Simulation summary

Compound, Symmetry, System, Method, Remark, Result, experimental value
CdLa3O, Pm-3m, -, PBEsol+SOC, doubtful, density of states N(E) averaged over approximately E_F ± 0.2 eV 0.697 states/eV per atom, -
TiAg2Au, Fmmm, -, EAM (force field), -, Γ-point frequency of the computational cell's topmost phonon branch 219.2 cm^-1, -
ordered CdSe0.5Te0.5, P-4m2, -2.25% [001] uniaxial strain, hybrid DFT (HSE06), -, volume 32 Å³/atom, -
Ni2ScGe2, I4/mmm, -, DFT (r2SCAN), -, lowest q = 0 optical phonon frequency ν_opt (minus sign if imaginary) 96.64 cm^-1; ρ_ph(300 K) in the ab plane 35.59 μΩ-cm; phonon contribution to the c-axis resistivity at 300 K 18.52 μΩ-cm; λ_ep 0.555; mean free path of electrons at 300 K 4.241 nm, -
Fe3Al, Fm-3m, "+2% biaxial strain parallel to (001), zero out-of-plane strain", DFT (r2SCAN), -, average nearest-neighbor distance ⟨d_NN⟩ 2.540 angstrom; d_min(Fe–first shell) 2.540 angstrom; maximum first-shell Fe–neighbour separation r_max 2.540 angstrom, -
GdYIr3Ga, R3m, -, DFT (r2SCAN), -, c13 122.2 GPa; c33 277.0 GPa; c44 40.69 GPa; maximum atom-resolved spin moment 7.107 μ_B; Poisson's ratio (Hill) 0.334; polycrystalline longitudinal sound velocity 4.338 km/s, -
Zn2SnO4, Cmmm, -, MS2, -, ΔE_f -1.6 eV/atom, -
Cd2Mg3ZnS6, P1, -, hybrid DFT (HSE06), -, calculated band gap 3.4 eV, -
Al2BAs3, Imm2, -0.5% (100) biaxial strain, PBEsol+D3, -, calculated min. direct gap 0.879 eV, -
RbCrTeS, Cm, -, DFT (r2SCAN), -, Γ-point frequency of the computational cell's topmost phonon branch 293.8 cm^-1; maximum atom-resolved spin moment 3.117 μ_B; excess enthalpy over a mechanical mixture of R3m RbCrS2 and R3m RbCrTe2 64.64 meV atom⁻¹, -
Cd5Se3Te2, Imm2, -0.8% biaxial strain in the (010) plane, hybrid DFT (HSE06), without LO-TO splitting, highest optical phonon frequency at Γ 189 cm^-1, -
HfVAl2, I4/mmm, -, DFT (PBEsol), -, lowest q = 0 optical phonon frequency ν_opt (minus sign if imaginary) 92.32 cm^-1; ρ_ph(300 K) in the ab plane 21.46 μΩ-cm; phonon contribution to the c-axis resistivity at 300 K 24.01 μΩ-cm; λ_ep 0.420; mean free path of electrons at 300 K 6.417 nm, -
Ba2HfSe4, I4/mmm, +1.5% (001) biaxial strain, PET-OMAD-S+D3(BJ) (machine-learned potential), without LO-TO splitting, highest optical phonon frequency at Γ 236 cm^-1, -
Cs2TeCl4I2, I4/mmm, -, PBEsol+D3, -, volume 34 Å³/atom, -
ZrS, P4/nmm, +0.8% (110) biaxial strain, optB88-vdW, -, volume 18 Å³/atom, unstrained ZrS (P4/nmm): volume 19.88 Å³/atom (diffraction)
ZnAl2O4 spinel, Fd-3m, -1.5% (001) biaxial strain, DFT (r2SCAN), -, ΔE vs. the undeformed cell 4.196 meV atom⁻¹; average of the two in-plane principal stresses (tension taken as positive) -4.620 GPa, -